We ran HSE06 hybrid DFT on the (010) AsGaInP surface (Pmm2) (10.2 Å film) and found that its mean nearest-neighbour distance is 2.466 Å, its slab thickness d between the centres of the outermost atoms is 8.613 Å and its shortest interatomic contact is 2.340 Å.

We ran rMS-RPBEl on Pb substituting for Mg in CaMg2Ir (Cmcm) (1 in 16) (remark: doubtful: it includes the strain energy of another functional's geometry) and found that its substitutional energy is -0.08 eV.

We ran r²SCAN+rVV10 on a neutral F interstitial in TiMo3Te8 (Pmm2) (24-atom cell, from the pure elements) and found that its E_form is -2.24 eV.

When the (100) surface of Sc5SiSe4 (I4/m) (8.6 Å film) is calculated with optB88-vdW, the electron work function is 3.45 eV.

When neutral V(Sn) in Al2O4Sn (Ama2) (42-atom cell, from the pure elements) is calculated with HSE06 hybrid DFT, the E_form is 4.65 eV.

In experiments on CsP2S7V (C2), a = 8.601, b = 9.518, c = 6.729 Å (single crystal, 293 K, single-crystal X-ray diffraction, on the paper's own axes). When CsP2S7V (C2) is calculated with HSE06 hybrid DFT, the unit-cell edge length a is 8.629 Å, the unit cell dimension b is 9.736 Å and the c-axis length is 7.153 Å.

We ran GGA-PBEsol on a (001)-cut slab of AuInLa (about 12 Å thick (on the ordered crystal's own axes), with Ca for the outermost La) and found that its N(E) within ~0.2 eV of EF is 0.727 states/eV per atom.

We ran PET-OMAD-S (machine-learned potential) on P substituting for S (6-fold site) in Ca3Sc3ZnS8 (R-3m) (1 in 16) and found that its substitutional energy is 1.24 eV.

We ran GGA-PBEsol on Cu2In2SSe4Zn (Cm) and found that its mean atomic volume is 23.0 Å3/atom.

When La2Sn2Sr (P4/mbm) is calculated with BEEF-vdW, the N(E) within ~0.4 eV of EF is 0.844 states/eV per atom.

We ran GGA-PBEsol on neutral N(i) in MoTa8 (I4/mmm) (27-atom cell) (remark: doubtful) and found that its N(E) within ~0.4 eV of EF is 1.004 states/eV per atom.

We ran DFT-LDA on the (010) GaNiV4 surface (Cmmm) (18.6 Å film) and found that its N(E) within ~0.2 eV of EF is 1.036 states/eV per atom.

We ran SCAN+rVV10 on neutral V(In) (site 6 of 6) in Ga2In9Sn (Pmmm) (24-atom cell, from the pure elements) (remark: doubtful: it includes the strain energy of another functional's geometry) and found that its E_form is 0.04 eV.

When the (001) surface of K2TlCl3 (Immm) (13.3 Å film) is calculated with HISS, the calculated band-gap energy is 4.98 eV.

When Fr2TeS2 (Cmc21) is calculated with GGA-PBEsol, the mean atomic volume is 35.7 Å3/atom.

When Ag2As2AuK3 (C2/m) is calculated with HSE06 hybrid DFT, the mean atomic volume is 28.4 Å3/atom.